Crystal & Symmetry & Case & Theory & Result & lab value \\
\hline
Au3Sn & Fm-3m & - & r²SCAN & mean atomic volume 19.3 A^3/atom & - \\
high-temperature tetragonal La2NiO4 & - & ε_biax = -1% in the (001) plane & MACE-MPA-0 (machine-learned potential) & mean atomic volume 13.4 A^3/atom & unstrained La2NiO4 (I4/mmm): volume 13.61 Å³/atom (diffraction) \\
MgMn4Se2Te3 & I-4m2, tetragonal & - & r²SCAN & mean atomic volume 29.8 A^3/atom & - \\
In2Ti2O7 & C2/m, monoclinic & ε_biax = +2% in the (001) plane & vdW-DF & energy relative to the unstrained structure 6.049 meV per atom; mean biaxial stress (tension positive) 3.165 GPa & - \\
C2BrNO & P-1, triclinic & lattice fixed to that of C2ClNO & GW (G0W0@r2SCAN) & calculated E_g^dir 5.799 eV & - \\
SbS2 & C2/m, monoclinic & initially C2/m & B1WC & calculated E_g^dir 2.137 eV & - \\
W2AlC & P63/mmc, hexagonal & - & GGA-PBEsol & bulk modulus K 222 GPa & - \\
TaAgCu & P4/nmm, tetragonal & -1% strain applied along the [100] axis & GGA-PBEsol & average DOS within approximately ±0.2 eV of the Fermi level 0.407 states/eV per atom; energy relative to the unstrained structure 0.904 meV per atom; axial stress under uniaxial loading (tensile positive) -2.003 GPa & - \\